## PbBrCl (Pnma)
r2SCAN results
magnetization M: 0.00 μB/atom

## In$_2$HgTe$_3$Se (P2$_1$2$_1$2$_1$, No. 19)
HSE06 results
computed smallest direct band-gap energy E$_g$,dir: 0.90 eV

## MnMg$_4$O$_5$ (R-3m, No. 166)
r2SCAN+U results
formation energy per atom: -2.82 eV atom⁻¹

## In$_2$CdMg (I4/mmm, No. 139)
r2SCAN+rVV10 results
bulk elastic modulus: 51 GPa

## Al2Si4O10(O2) (P-1)
r2SCAN+rVV10 results
magnetization M: 0.00 μB/atom

## NiZnO$_2$ (P4/mmm, No. 123)
r2SCAN+U results
computed electronic band gap: 2.04 eV

## Ni$_3$Zn$_2$O$_8$ (C2/m, No. 12)
r2SCAN's bands fitted to HSE06's (with spin-orbit coupling) results
E$_g$ used (HSE06+SOC, < 0 for band overlap): 2.32 eV

## SnCs$_2$Ge (I-4c2, No. 120)
r2SCAN results
V/N: 43.3 A^3/atom

## SiO2 (P21)
r2SCAN results
theoretical density: 2.04 g/cm^3
energy above the convex hull of competing phases: 12 meV per atom
cohesive energy: 6.46 eV atom⁻¹
lab value: SiO2 (hexagonal): density = 2650 kg/m³ (298 K); SiO2 (phase not stated): cohesive energy = 433 kcal/mol

## RuSi (F-43m, No. 216)
HSE06+D3, of the electrons alone, at long wavelengths results
refractive index anisotropy (Δn): 0.000
index of refraction: 6.249

## CdMgCl4 (#166)
HSE06+D3 results
computed electronic band gap: 5.55 eV

## Zn$_3$TeO$_6$ (R-3, No. 148), wavelength: 193, thickness: 1200, diameter: 40, bias: 3, gap: HSE06, bands: semilocal
HSE06, with r2SCAN's spin-orbit correction results
computed band gap energy E$_g$ of the photodiode material: 3.34 eV

## Ta$_2$SnCoO$_8$ (Immm, No. 71)
HSE06, on the structure from r2SCAN+U results
ion-clamped dielectric constant: 4.47

## Al$_2$CTe (Pna2$_1$, No. 33)
TASK results
TASK-calculated energy separation between the lowest direct gap and the fundamental gap: 0.00 eV

## MgCuAgGeTe$_4$(213) surface (I-4, No. 82)
r2SCAN+rVV10 results
remark: may be polar
surface formation energy: 0.53 J/m2

## BiAgZr (P4/nmm, No. 129)
rev-vdW-DF2 results
formation energy per atom: -0.08 eV atom⁻¹

## CuAu-ordered InAlAs2 (P-4m2)
HSE06 results
computed smallest direct band-gap energy E$_g$,dir: 1.53 eV
computed band gap with SOC: 1.42 eV

## TiMg$_2$H$_6$ (P-3m1, No. 164)
r2SCAN results
chroma √(a*² + b*²): 11
CIELAB lightness: 60
colour coordinate a*: 6
b*: 9
smallest eigenvalue of the plasma frequency tensor: 0.19 eV
ratio of the second-largest to the largest principal plasma energy: 0.86

## Sc$_2$NS (P6$_3$/mmc, No. 194)
r2SCAN results
bulk elastic modulus: 149 GPa

## tetragonal YOF
r2SCAN+U results
computed smallest direct band-gap energy E$_g$,dir: 5.83 eV
lab value: YOF (R-3m): band gap = 7.2 eV (powder)

## AlScO$_3$(10-12) surface (P6$_3$/mmc, No. 194)
r2SCAN results
surface formation energy: 1.64 J/m2

## ZnTl$_2$SiTe$_4$ (I-42m, No. 121), temperature: 600, bands: hse06, carriers: holes, doping: 19
strained cells' levels (r2SCAN, without spin-orbit coupling) results
hole deformation potential Ξ$_h$: 2.5 eV

## Al$_2$GaAs$_3$ (P3m1, No. 156)
r2SCAN results
theoretical density: 4.22 g/cm^3
energy above the convex hull of competing phases: 2 meV per atom
cohesive energy: 3.67 eV atom⁻¹

## spinel Co$_2$NiS$_4$
r2SCAN results
formation energy per atom: -0.54 eV atom⁻¹